1. LuHSe [P63/mmc, hexagonal]: HSE06 calculated direct gap Eg^dir 2.76 eV
2. AgI [P63/mmc, hexagonal]: HSE06 calculated direct gap Eg^dir 2.11 eV [experiment: AgI (wurtzite, P63mc): band gap = 2.8 eV (300 K)]
3. rhombohedral FeF3 [R-3c]: r2SCAN+U calculated direct gap Eg^dir 4.15 eV
4. Zn(OH)2 [P-3m1, trigonal]: r2SCAN+D4 calculated direct gap Eg^dir 3.45 eV
5. Cs2GaReO6 [P-1, triclinic]: r2SCAN calculated direct gap Eg^dir 2.99 eV
6. AgWSbO6 [Ima2, orthorhombic]: HSE06 calculated direct gap Eg^dir 3.74 eV
7. Cs2SiOTe2 [P21/m, monoclinic]: HSE06 calculated direct gap Eg^dir 3.03 eV
8. Cs2P3 [Fmmm, orthorhombic]: HSE06 calculated direct gap Eg^dir 1.43 eV
9. RbSr2Nb3O10 [P4/mmm, tetragonal]: HSE06 calculated direct gap Eg^dir 3.44 eV, ρ 4.94 g/cm³, energy relative to the most stable decomposition products -2 meV per atom
10. KH4ClF4 [I-42m, tetragonal]: HSE06 calculated direct gap Eg^dir 7.52 eV
11. KOCN [Ima2, orthorhombic]: HSE06 calculated direct gap Eg^dir 6.61 eV
12. BiZr3F15 [R3m, rhombohedral]: r2SCAN calculated direct gap Eg^dir 6.34 eV
13. CsPbF3 [R3c]: HSE06 calculated direct gap Eg^dir 4.48 eV
14. TiO(SeO4) [P21/c, monoclinic]: HSE06 calculated direct gap Eg^dir 5.13 eV
15. tetradymite-type Bi2TeSe2 [R-3m, rhombohedral]: PBE calculated direct gap Eg^dir 1.06 eV [experiment: Bi2TeSe2 (alloy, R-3m): band gap = 0.25 eV (ARPES at 10-80 K)]
16. Cs3PO2S2 [Pnma]: HSE06 calculated direct gap Eg^dir 4.64 eV